According to TM, orthorhombic intermetallic Pd3Au in Cmmm has a calculated band gap of 0.00 eV.
According to GGA-PBEsol, Co3Cu in P63/mmc has a net moment of 1.27 μB per atom.
At the AM05 level, tetragonal rubidium cobalt fluoride Rb2CoF4 in I4/mmm (FM state) shows a density of states within about 0.4 eV of the Fermi level of 0.526 states/eV per atom, a spin polarisation near the Fermi level of -99.56 % and a largest spin moment on one atom of 2.664 μB.
According to SevenNet-0 (machine-learned potential), hexagonal cerium platinum silicide CePtSi in P6_3/mmc (remark: without LO-TO splitting) has a top optical phonon of 312 cm⁻¹.
At the GGA-PBEsol level, Ruddlesden-Popper barium orthostannate in I4/mmm ([110]–[001] shear strain: +3%) shows an energy relative to the unstrained cell of 1.966 meV/atom and a shear stress of 1.281 GPa.
According to PET-OMat-S (machine-learned potential), tetragonal intermetallic MnCo2Al3 in I4/mmm has a volume of 12.0 Å³ per atom.
According to GGA-PBEsol, trigonal intermetallic RuAg2Cu3 in P3m1 (+1.2% biaxial strain parallel to (0001)) has a strain normal to the (0001) plane of -0.899 %.
At the r²SCAN level, hexagonal dysprosium iron boride DyFe3B2 in P6/mmm ([11-20]–[0001] shear strain: +6.75%) (remark: doubtful: a reported test of magnetic order or of stability may not show what is said of it) shows a net moment of 1.51 μB per atom.
According to CHGNet 0.3.0+D3(BJ) (machine-learned potential), rocksaline MgMoN2 (-1.5% biaxial strain parallel to (0001)) has an energy relative to the unstrained cell of 5.233 meV/atom and a mean in-plane stress, positive in tension of -5.413 GPa.
According to HSE, hexagonal scandium titanium oxide Sc2TiO in P6_3/mmc has a density of states within about 0.2 eV of the Fermi level of 0.550 states/eV per atom.
According to GGA-PBEsol, tetragonal intermetallic NbCu8 in I4/mmm has a density of states within about 0.2 eV of the Fermi level of 0.677 states/eV per atom.
According to vdW-DF-cx, monoclinic lutetium aluminum niobium oxide Lu2AlNbO7 in Cm has a volume of 14.1 Å³ per atom.
At the HSE level, tetragonal intermetallic Rh4CuAl5 in P4/mmm (+2.4% biaxial strain parallel to (001), zero out-of-plane strain) (remark: doubtful) shows a density of states within about 0.2 eV of the Fermi level of 0.170 states/eV per atom.
According to r²SCAN, Li2ZnSiS4 in I-4 has a shear modulus (Hill average) of 23.45 GPa, a Young's modulus (Hill average) of 60.55 GPa, an elastic constant C11 of 71.65 GPa, an elastic constant C12 of 29.08 GPa and an elastic constant C13 of 42.17 GPa.
At the r²SCAN level, tetragonal ordered Cs0.5Rb1.5S in P-4m2 shows a bulk modulus of 17 GPa.
According to r²SCAN, trigonal thallium platinum bismuth oxide TlPtBiO6 in P312 has a density of states within about 0.2 eV of the Fermi level of 0.146 states/eV per atom.
At the rev-vdW-DF2 level, orthorhombic tantalum tin selenide Ta2SnSe4 in Imm2 shows a density of states within about 0.2 eV of the Fermi level of 0.388 states/eV per atom.
At the PET-MAD-S 1.6 (machine-learned potential) level, monoclinic ordered Ga0.5Al0.5N in Cm shows a volume of 10.9 Å³ per atom.
At the GGA-PBEsol level, Ba2RuHgN in P4/mmm shows a volume of 24.8 Å³ per atom.
According to HSE, rhombohedral GeMgO6Sc2 in R3 has a mean electron mass of 0.69 electron masses.
At the r²SCAN level, cubic intermetallic Ni3In in Pm-3m (spin polarisation off) shows a lattice constant a of 3.698 Å, a density of 9.550 g/cm³ and a mean distance to the nearest neighbour of 2.615 Å. In experiments on Ni3In (Pm-3m), a = 3.75 Å (powder).
At the HLE17 level, Cs2CuBrCl6 in I4/mmm shows a mean electron mass of 0.64 electron masses.
According to PET-OMat-S (machine-learned potential), cubic strontium hexaboride in Pm-3m has a bulk modulus of 149 GPa.
According to HSEsol, trigonal Ba2O9SrTiZr2 in P-3m1 (with the lattice vectors of Ba2SrZr2PbO9) has a calculated smallest direct gap of 4.041 eV.
According to rVV10, tetragonal intermetallic FeRh4ZnIn2 in P4/mmm has a bulk modulus of 163 GPa.
According to r²SCAN, tetragonal intermetallic Pd2AuMg in P4_2/mmc (+1% [110] uniaxial strain) has a density of states within about 0.4 eV of the Fermi level of 0.276 states/eV per atom, an energy relative to the unstrained cell of 0.573 meV/atom and a uniaxial stress, positive in tension of 1.323 GPa.
According to rev-vdW-DF2, monoclinic chromium gallium selenide CrGaSe3 in P2_1/m (FM state) has a volume of 23.4 Å³ per atom. Experimentally, CrGaSe3 (Pnma) has a volume of 23.41 Å³/atom (diffraction).
According to HISS, monoclinic C13H10N4O5 in C2 has a calculated band gap of 3.25 eV.
According to GGA-PBEsol, orthorhombic intermetallic MnFeSn in Pnma (-3.6% biaxial strain parallel to (001)) has a lattice constant a of 5.092 Å, a lattice constant b of 4.011 Å, a lattice constant c of 8.153 Å, a density of 9.155 g/cm³, a mean distance to the nearest neighbour of 2.551 Å and a shortest distance from Mn to its first shell of neighbours of 2.618 Å.
According to GGA-PBEsol, cubic intermetallic MnCo2Al in Fm-3m (-1.6% biaxial strain parallel to (110)) has a volume of 10.9 Å³ per atom.
At the HSE level, monoclinic intermetallic PdSn in P2_1/m (remark: doubtful: it includes the strain energy of another functional's geometry) shows an energy of formation of -0.58 eV per atom.
According to r²SCAN, orthorhombic scandium tin lead nitride Sc8SnPb3N2 in Amm2 has a volume of 20.8 Å³ per atom.